compound	space group	theory	result	experiment
PGO (Pb₅Ge₃O₁₁)	P3, #143	revTPSS	C33 78.9 GPa; C44 17.5 GPa; C66 17.9 GPa	C33 = 94.2 GPa (298 K, ultrasonic), C44 = 22.3 GPa (298 K, ultrasonic), C66 = 21.3 GPa (298 K, ultrasonic pulse superposition)
Ba₃O₁₅Sr₂Ti₅	C2/m, #12	rVV10	E_f -3.36 eV atom⁻¹	-